B4N3P (P3m1) by PBEsol → a-axis length 2.690 Å, c lattice constant 9.117 Å, ρ_calc 3.379 g/cm^3, nearest-neighbor distance averaged over all atoms 1.607 Å, shortest interatomic distance 1.560 Å
Pt2Al3 (P-3m1) by PBEsol → a-axis length 4.213 Å, c lattice constant 5.184 Å, ρ_calc 9.815 g/cm^3, nearest-neighbor distance averaged over all atoms 2.516 Å, shortest interatomic distance 2.501 Å [expt.: a = 4.207, c = 5.173 Å (Ni2Al3 type, powder XRD with LaB6 standard); Pt2Al3 (phase not stated): density 9.862 g/cm³ (phase stable below 1794 K, X-ray)]
H2 O6 V2 Zr1, ultrathin sheet by PBE → a-axis length 5.810 Å, distance between the outermost atomic planes 6.563 Å
Lu1 O3 Y1 (P6₃/mmc) by PBEsol → a-axis length 3.632 Å, c lattice constant 12.60 Å, ρ_calc 7.197 g/cm^3, nearest-neighbor distance averaged over all atoms 2.171 Å, shortest interatomic distance 2.097 Å
defect chalcopyrite CdGa2S4 (I-4), Al substituting for Cd, 1 in 5 by PBEsol → a-axis length 5.486 Å, c lattice constant 10.39 Å, doped-site bond distance d_avg, averaged over the 4 nearest neighbours 2.301 Å, ΔV/V (per-atom volumes) -0.080 %
CaCuO2 (P4/mmm) by PBEsol → a-axis length 3.824 Å, c lattice constant 3.153 Å [expt.: a = 3.853, c = 3.177 Å (powder)]
Co1 Ir1 Si2 (P2₁) by PBE → a-axis length 4.599 Å, lattice constant b 4.633 Å, c lattice constant 4.625 Å
Cl3 K2 Na1 (I4/mmm) by PBE → a-axis length 4.397 Å, c lattice constant 18.38 Å, ρ_calc 1.940 g/cm^3, nearest-neighbor distance averaged over all atoms 2.976 Å, shortest interatomic distance 2.909 Å
ZrSnS4 (P2/m), As substituting for S (next to 1 Sn and 2 Zr), 1 in 16 by rev-vdW-DF2 → a-axis length 5.724 Å, lattice constant b 3.679 Å, c lattice constant 6.525 Å, ΔV/V (per-atom volumes) -0.283 %
Ta3NbO10 (Cm) by PBE → a-axis length 7.736 Å, lattice constant b 7.775 Å, c lattice constant 6.857 Å, cell angle beta (conventional cell) 106.5 °
La1 Lu1 O6 Y2 (Pm), aluminum on the yttrium site (7-fold site), 1 of 6 replaced by PBEsol → a-axis length 5.975 Å, lattice constant b 3.643 Å, c lattice constant 6.299 Å, doped-site bond distance d_avg, averaged over the 7 nearest neighbours 2.367 Å, ΔV/V (per-atom volumes) -0.271 %
Co1 Pt1 Si2 (Pmc2₁) by r²SCAN → a-axis length 3.384 Å, lattice constant b 5.915 Å, c lattice constant 5.273 Å, ρ_calc 9.759 g/cm^3, nearest-neighbor distance averaged over all atoms 2.288 Å, shortest interatomic distance 2.255 Å
K3 O8 Ta1 (I4̄2m), cesium on the potassium site (4-fold site), 1 of 6 replaced by r²SCAN → a-axis length 6.941 Å, c lattice constant 7.830 Å, doped-site bond distance d_avg, averaged over the 4 nearest neighbours 2.892 Å, ΔV/V (per-atom volumes) 4.659 %
C4 Co1 Sc3 (Immm) by PBEsol → a-axis length 3.397 Å, lattice constant b 4.296 Å, c lattice constant 11.83 Å, ρ_calc 4.651 g/cm^3, nearest-neighbor distance averaged over all atoms 1.860 Å, shortest interatomic distance 1.451 Å [expt.: a = 3.395, b = 4.375, c = 11.997 Å (high-temperature orthorhombic, single crystal, 300 K, single-crystal X-ray diffraction, on the paper's own axes)]
kesterite Cu₂ZnSnSe₄ (I4̄), silver on the copper site (site 1 of 2), 1 of 8 replaced by PBE → a-axis length 5.806 Å, c lattice constant 11.57 Å, doped-site bond distance d_avg, averaged over the 4 nearest neighbours 2.619 Å, ΔV/V (per-atom volumes) 1.547 %
Co1 Cu1 Sb2 Ti2 (R3m) by PBEsol → a-axis length 4.179 Å, c lattice constant 20.41 Å, ρ_calc 7.452 g/cm^3, nearest-neighbor distance averaged over all atoms 2.513 Å, shortest interatomic distance 2.452 Å
Al5 In1 N6 (P3m1), oxygen on the nitrogen site (site 2 of 6), with 4.17% oxygen by PBEsol → a-axis length 3.174 Å, c lattice constant 15.55 Å, doped-site bond distance d_avg, averaged over the 4 nearest neighbours 1.974 Å, ΔV/V (per-atom volumes) 0.582 %
C2 V1 Zr1 (R3̄m) by r²SCAN → a-axis length 3.140 Å, c lattice constant 15.33 Å, ρ_calc 6.324 g/cm^3, nearest-neighbor distance averaged over all atoms 2.182 Å, shortest interatomic distance 2.143 Å
Co3 Fe2 Pt3 (P4̄m2) by PBE → a-axis length 3.743 Å, c lattice constant 7.487 Å
Bi2 Sb2 Se1 Te5 (R3m), lead on the bismuth site (site 1 of 2), with 25% lead by PBE+D3(BJ) → a-axis length 4.268 Å, c lattice constant 59.37 Å, doped-site bond distance d_avg, averaged over the 6 nearest neighbours 3.171 Å, ΔV/V (per-atom volumes) -0.948 %
Th2SbN2 (I4/mmm), under -2% of biaxial strain in the (001) plane by PBEsol → a-axis length 3.930 Å, c lattice constant 13.87 Å [expt.: unstrained Th2SbN2 (I4/mmm): a = 4.049, c = 13.57 Å (diffraction)]
CdZnTe2 (P3m1), under +1.5% of biaxial strain in the (0001) plane by PBEsol → a-axis length 4.476 Å, c lattice constant 7.271 Å
As2 C2 Te1 (P3̄m1) by r²SCAN+D3(BJ) → a-axis length 3.150 Å, c lattice constant 9.506 Å
EuGe2-type CaSi₂, bismuth on the silicon site, 1 of 18 replaced by PBE → a-axis length 3.955 Å, c lattice constant 4.954 Å, doped-site bond distance d_avg, averaged over the 3 nearest neighbours 2.707 Å, ΔV/V (per-atom volumes) 3.684 %
Ba1 Ca1 O8 W2 (I4̄), strontium on the calcium site, 1 of 4 replaced by r²SCAN → a-axis length 5.488 Å, c lattice constant 12.07 Å, doped-site bond distance d_avg, averaged over the 8 nearest neighbours 2.636 Å, ΔV/V (per-atom volumes) 1.360 %
Ge1 Ni1 Ru1 Si1 (P2₁), gold on the ruthenium site, with 25% gold by r²SCAN → a-axis length 4.726 Å, lattice constant b 4.688 Å, c lattice constant 4.727 Å, doped-site bond distance d_avg, averaged over the 13 nearest neighbours 2.742 Å, ΔV/V (per-atom volumes) 3.116 %
Ba1 S2 (C2/c) by PBE → a-axis length 9.318 Å, lattice constant b 4.805 Å, c lattice constant 9.084 Å, ρ_calc 3.727 g/cm^3, nearest-neighbor distance averaged over all atoms 2.469 Å, cell angle beta (conventional cell) 118.0 ° [expt.: a = 9.299, b = 4.736, c = 8.993 Å (diffraction, on the paper's own axes), density 3.84 g/cm³ (YbS2 type, single crystal, X-ray density, X-ray diffraction)]
O6 Si1 Sn1 Zn2 (R3), aluminum on the zinc site (6-fold site), 1 of 8 replaced by PBE → a-axis length 5.156 Å, c lattice constant 13.85 Å, doped-site bond distance d_avg, averaged over the 6 nearest neighbours 2.003 Å, ΔV/V (per-atom volumes) 0.083 %
Mo1 S8 W3 (Pmm2), bromine on the sulfur site (site 2 of 4), 1 of 16 replaced by PBE+D3(BJ) → a-axis length 3.154 Å, lattice constant b 12.21 Å, c lattice constant 5.462 Å, doped-site bond distance d_avg, averaged over the 3 nearest neighbours 2.634 Å, ΔV/V (per-atom volumes) 0.864 %
tetragonal SrHfO₃, calcium on the strontium site, 1 of 6 replaced by PBEsol → a-axis length 5.686 Å, c lattice constant 8.238 Å, doped-site bond distance d_avg, averaged over the 8 nearest neighbours 2.666 Å, ΔV/V (per-atom volumes) -0.903 %
C1 N1 Ti2 (R3̄m), phosphorus on the nitrogen site, 1 of 7 replaced by PBEsol → a-axis length 3.044 Å, c lattice constant 14.94 Å, doped-site bond distance d_avg, averaged over the 6 nearest neighbours 2.300 Å, ΔV/V (per-atom volumes) 4.066 %
Cd2SeTe (P3m1) by r²SCAN → a-axis length 4.491 Å, c lattice constant 21.98 Å